C15 LaMg2 / r²SCAN / density of states within about 0.2 eV of the Fermi level: 0.784 states/eV per atom / melting point: 1099 K; vs experiment: melting point = 775 °C (Cu2Mg type, incongruent)
K3TaNb2O9 [P4mm], +3% uniaxial strain along [110], other dimensions held / PBEsol / uniaxial stress, positive in tension: 9.488 GPa
HfNb7C2N6 [Pmm2], (100) in-plane biaxial strain of -1.2% / PET-OMat-S (machine-learned potential) / energy relative to the unstrained cell: 6.946 meV/atom / mean in-plane stress, positive in tension: -8.476 GPa
TiV3O8 [P2/m], at a pressure of 15 GPa / r²SCAN / longest distance from O to its first shell of neighbours: 1.949 Å / change in volume: -5.722 %
Mg2Cd2P2BrCl [C2], +1.5% uniaxial strain parallel to [010] / HSE06@PBE / theoretical band gap: 2.42 eV
Na2Cd3Te4 [P-43m] / revPBE / hole mass (harmonic mean over directions): 0.291 m_e
K2CoF5 [C2/m] / r²SCAN / largest spin moment on one atom: 3.200 μB
NiBr2 [P-3m1], C2/m symmetry prior to optimization / rev-vdW-DF2 / theoretical band gap: 0.42 eV; vs experiment: NiBr2 (R-3m): band gap = 3.5 eV (single crystal, 100 K, photoconductivity)